First-principles data

Ag₃Au₅ (I4/mmm) (+1% biaxial strain in the (110) plane) was studied in GGA-PBE, where its atomic volume equals 18 Å³ per atom. Within GGA-PBE, TaNb₂C₃ (Immm) is found to have an atomic volume of 11 Å³ per atom. Within rev-vdW-DF2, β′-MoO₃ is found to have an atomic volume of 13 Å³ per atom. In experiments on it, the volume is 13.18 Å³/atom (diffraction). Sc₂HgSe₂Te₂ (R3m) was studied in PBE+D3(BJ), where its atomic volume equals 30 Å³ per atom. Within MEAM (force field), Mn3Fe2Ni5 (P4/mmm) is found to have an atomic volume of 12 Å³ per atom. ZnGeO₂ (P4/nmm) was studied in LDA, where its atomic volume equals 13 Å³ per atom. SrC₂-II (C2/c) was studied in GGA-PBE, where its atomic volume equals 20 Å³ per atom. In experiments on it, the volume is 19.25 Å³/atom (diffraction). Pb₂MgSe₂Te (Immm) was studied in GGA-PBE, where its atomic volume equals 29 Å³ per atom. Within PET-OMat-S+D3(BJ) (machine-learned potential), InGa₂Al₃N₆ (P3m1) is found to have an atomic volume of 12 Å³ per atom. Within GGA-PBEsol, InSb-IV (Cmcm) (+0.8% uniaxial strain along [001]) is found to have an atomic volume of 27 Å³ per atom. Experimentally, unstrained InSb (F-43m) has a volume of 33.85 Å³/atom (diffraction). Within SevenNet-l3i5 (machine-learned potential), ordered Hf₀.₂₅Zr₀.₅Ti₀.₂₅S₂ (Amm2) is found to have an atomic volume of 24 Å³ per atom. Within GGA-PBEsol, TiNbRu₂ (P4/mmm) (-1% biaxial strain in the (001) plane) is found to have an atomic volume of 15 Å³ per atom. Within GGA-PBE, PdAu₆AgIn₂ (P3m1) (at 1 GPa) is found to have an atomic volume of 20 Å³ per atom. rhombohedral KNbO₃ was studied in MACE-MPA-0 (machine-learned potential), where its atomic volume equals 14 Å³ per atom. Measurements on KNbO3 (P4mm) find a volume of 12.98 Å³/atom (diffraction). NbWCN (P3m1) was studied in MACE-MPA-0 (machine-learned potential), where its atomic volume equals 11 Å³ per atom. InCuO (Aem2) was studied in GGA-PBEsol, where its atomic volume equals 16 Å³ per atom.